Simulation summary

| compound | symmetry | system | method | remark | result | lab value |
|---|---|---|---|---|---|---|
| tilasite (MgCaAsO4F) | - | at 8 GPa | DFT-HSE06 | - | calculated min. direct gap 6.734 eV | - |
| trigonal Mg3STe2 | P-3m1 | +1% biaxial strain in the (10-10) plane | DFT-HSE06 | - | calculated min. direct gap 1.882 eV; elastic strain energy 1.625 meV atom⁻¹; average of the two in-plane principal stresses (tension taken as positive) 1.110 GPa | - |
| bixbyite In2O3 | - | +2.4% biaxial strain in the (001) plane, other dimensions held | HSE12s | - | calculated min. direct gap 2.593 eV | unstrained In2O3 (Ia-3): band gap = 2.89 eV |
| orthorhombic Zn3CdSeTe3 | Pmm2 | - | B1WC | - | calculated min. direct gap 1.794 eV | - |
| chalcopyrite InCuTe2 | - | -2% uniaxial strain along [100] | DFT-r2SCAN | - | calculated min. direct gap 0.383 eV | unstrained InCuTe2 (chalcopyrite, I-42d): band gap = 0.95 eV (298 K) |
| monoclinic Zn3Sr2BaO6 | C2 | at 3 GPa | DFT-HSE06 | - | calculated min. direct gap 3.989 eV | - |
| rutile SnO2 | - | +1.2% biaxial strain in the (110) plane | HISS | - | calculated min. direct gap 3.747 eV | unstrained SnO2 (tetragonal, P42/mnm): band gap = 3.6 eV |
| 1T-HfSe2 | - | +3% shear strain between [1-100] and [0001] | HSE06+D3 | - | calculated min. direct gap 2.213 eV; elastic strain energy 0.424 meV atom⁻¹; shear component of the stress tensor 0.167 GPa | unstrained HfSe2 (1T, P-3m1): smallest direct gap = 2.02 eV (reflectivity) |
| theta-Al2O3 | C2/m | -1.5% uniaxial strain along [010], other dimensions held | DFT-HSE06 | - | calculated min. direct gap 7.052 eV | unstrained Al2O3 (R-3c): band gap = 8.8 eV |
| trigonal Ge6SSeTe4 | P3m1 | -3% biaxial strain in the (0001) plane, other dimensions held | DFT-HSE06 | doubtful: the gap is so narrow that the bands may be crossed or inverted | calculated min. direct gap 0.792 eV | - |
| cubic Sn6SiO8 | F-43m | at 10 GPa | DFT-r2SCAN | - | calculated min. direct gap 1.147 eV | - |
| orthorhombic Cd3Mg2S4Se | Imm2 | +0.75% biaxial strain in the (001) plane | BLYP | - | calculated min. direct gap 1.507 eV | - |
| Ga3AlSbAs3 | Amm2 | - | DD-r2SCANH | - | calculated min. direct gap 1.083 eV | - |
| rhombohedral Ca3SiO5 | - | -0.5% uniaxial strain along [0001] | DFT-HSE06 | - | calculated min. direct gap 4.804 eV | - |
| monoclinic Ca4BaO5 | C2/m | on the lattice of BaSr4O5 | PBE0-1/3 | - | calculated min. direct gap 6.008 eV | - |
| trigonal Zn5Hg3S5Se3 | P3m1 | +2.4% biaxial strain in the (0001) plane, other dimensions held | DFT-HSE06 | - | calculated min. direct gap 0.789 eV; elastic strain energy 10.99 meV atom⁻¹; average of the two in-plane principal stresses (tension taken as positive) 2.990 GPa | - |